When tetragonal Sr3HfTi2O9 (P4/mmm, #123) (-1% equibiaxial strain in (001)) is calculated with HSEsol, the theoretical E_g is 3.11 eV. We ran DFT-HSE06 on rhombohedral AlInO3 (R3c, #161) and found that its theoretical E_g is 4.09 eV. When rhombohedral KRbCu2O3 (R-3m, #166) (at 3 gigapascals) is calculated with DFT (LDA), the theoretical E_g is 0.00 eV. When α-Li2O (+2.4% equibiaxial strain in (110)) is calculated with HSE06+D3(BJ), the theoretical E_g is 6.48 eV. In the lab, unstrained Li2O (Fm-3m) shows a band gap of 8.0 eV. When trigonal PdAgCuBi (P3m1, #156) (at the lattice parameters of PdAgCuIn) is calculated with RPBE, the theoretical E_g is 0.00 eV. We ran DFT-PBE on β-Si3N4 (P63/m) and found that its theoretical E_g is 4.31 eV. In experiments on Si3N4 (amorphous), the band gap is 5.0 eV (stoichiometric). When monoclinic PdNi3Si4 (Pm, #6) (+2.25% equibiaxial strain in (100)) is calculated with DFT-r2SCAN, the theoretical E_g is 0.00 eV. When rhombohedral ordered AlP0.5Sb0.5 (R3m, #160) (-1% equibiaxial strain in (0001)) is calculated with DFT (LDA), the theoretical E_g is 0.30 eV.